First-principles data

* Ni4Zn (#166), (10-11) surface, 4.3 Å thin film: PBEsol+DMFT largest lasting moment of a d shell in the paramagnet 0.507 μB, largest instantaneous moment of a d shell 1.026 μB, mass enhancement of the quasiparticles 3.220
* Eu2H3Br (#164), (11-20) surface, 7.9 Å thin film: HSEsol magnetic moment 2.3 μB/atom
* Rb2NaP (#194), (10-10) surface, 13.7 Å thin film: HSE06 ionization potential 2.4 eV
* Ta2NbVO10 (#38), Va_{O}⁰ defect (site 1 of 6), pure-element reservoirs, 28-atom supercell: PBEsol formation energy 4.4 eV
* Ge3AsP2 (#12): rVV10 bulk modulus 36 GPa
* Sr4Mg2BiP3 (#8): LDA hole mass (harmonic mean over directions) 0.281 m_e
* orthorhombic barium titanium oxide, Ru_{Ti} defect, substituted fraction x = 1/6: r2SCAN net spin moment of the cell 2 μB, largest spin moment on one atom 1.165 μB
* V8Rh (I4/mmm), neutral V vacancy (next to 8 V), 27-atom cell, Rh-rich: MACE-MPA-0 (machine-learned potential) formation energy 2.7 eV
* Ba2MgBi2 (#15), Au_{Mg} defect, substituted fraction x = 1/6: r2SCAN substitution energy 0.9 eV
* CuBO2 (I-42d), (110) surface, 9.1 Å film: LDA electron affinity 4.0 eV
* Pd8CuGe2 (Immm): SOGGA density of states within about 0.4 eV of the Fermi level 0.564 states/eV per atom
* Sr2Cu3InSn4 (P-4m2), Zn substituting for Cu (5-fold site), 1 in 12: HSE06 substitution energy 0.0 eV
* Hg3AsS4Br (#186), Cu_{Hg} defect, substituted fraction x = 1/12: r2SCAN net spin moment of the cell 1 μB, largest spin moment on one atom 0.392 μB
* TaW2S6 (#8), v_{S}⁰ defect (site 2 of 6), 27 atoms per supercell: r²SCAN+D3(BJ)-ATM density of states within about 0.4 eV of the Fermi level 0.301 states/eV per atom
* La2Pd6BSn (#12), La_{i}⁰ defect, pure-element reservoirs, 30-atom supercell: HSE06 (remark: doubtful: it includes the strain energy of another functional's geometry) formation energy 0.0 eV
* Rh2Ge (#62), (1 0 0) surface, 10.8 Å thin film: r²SCAN+SOC (remark: doubtful: it includes the strain energy of another functional's geometry) surface energy 1.9 J/m2
* InAl4P2As3 (#44): AM05 calculated widest gap near the Fermi level 1.207 eV, calculated gap between filled and empty levels 1.207 eV
* MgCd7Se4Te4 (#156): r²SCAN+rVV10 calculated widest gap near the Fermi level 0.656 eV, calculated gap between filled and empty levels 0.656 eV
* LaYAsSb (R3m): r2SCAN calculated band gap 0.0 eV
* Fr2SiCl6 (#225), v_{Cl}⁰ defect, 36 atoms per supercell: r²SCAN+D3(BJ)-ATM calculated widest gap near the Fermi level 2.374 eV, calculated gap between filled and empty levels 1.189 eV
* strontium titanium oxide (#11), (0 1 0) surface, 7.7 Å thin film: r2SCAN calculated band gap 4.2 eV [experiment: bulk SrTiO3 (cubic perovskite): band gap = 3.25 eV (indirect)]
* Cu2SiS3 (#43), I_{S} defect (site 3 of 3), substituted fraction x = 1/12: HSE06 calculated widest gap near the Fermi level 0.937 eV, calculated gap between filled and empty levels 0.937 eV, net spin moment of the cell 1 μB, largest spin moment on one atom 0.171 μB [experiment: undoped Cu2SiS3 (Cc): band gap = 2.56 eV (powder)]
* In2AlPAs2 (#119), Te_{As} defect, 10% Te-doped: HSE06 calculated widest gap near the Fermi level 1.214 eV, calculated gap between filled and empty levels 0.000 eV
* SnGeC4Si2 (I-4): GFN1-xTB (tight binding) elastic constant C44 144.4 GPa, energy of mixing from SnGe5Si2 and SnC5Si2 in the I-4 structure -50.96 meV/atom, Poisson's ratio (Hill average) 0.246, Vickers hardness (empirical estimate) 16.86 GPa, longitudinal speed of sound in a polycrystal 8.027 km/s, transverse speed of sound in a polycrystal 4.659 km/s
* TiV5 (#65), (1 0 0) surface, 6.4 Å thin film: r²SCAN+D3(BJ) work function 4.9 eV
* Zn4SSe2Te (#38), Te_{Zn}⁰ defect (next to 2 S and 2 Se), 32 atoms per supercell: DD-RSH-CAM calculated widest gap near the Fermi level 1.096 eV, calculated gap between filled and empty levels 1.096 eV, net spin moment of the cell 2 μB, largest spin moment on one atom 0.685 μB
* Ta4Nb4AsP7 (#8), v_{Nb}⁰ defect (site 4 of 4), 32 atoms per supercell: LDA density of states within about 0.4 eV of the Fermi level 0.395 states/eV per atom
* AgZn2GaS4 (#121), (1 0 0) surface, 8.2 Å thin film: PBEsol electron affinity 4.6 eV
* calcium fluorotitanate (#225), (0 0 1) surface, 4.1 Å thin film: LDA ionization potential 8.9 eV
* Sr2CaAu2 (P4/mbm): HSE06 density of states within about 0.4 eV of the Fermi level 0.507 states/eV per atom
* Y3Zr3TaN8 (#166), Pb_{Zr} defect, substituted fraction x = 1/12: optB88-vdW (remark: doubtful: it includes the strain energy of another functional's geometry) substitution energy 6.6 eV
* UBC (Cmcm), (100) surface, 7.2 Å film: PBEsol work function 3.4 eV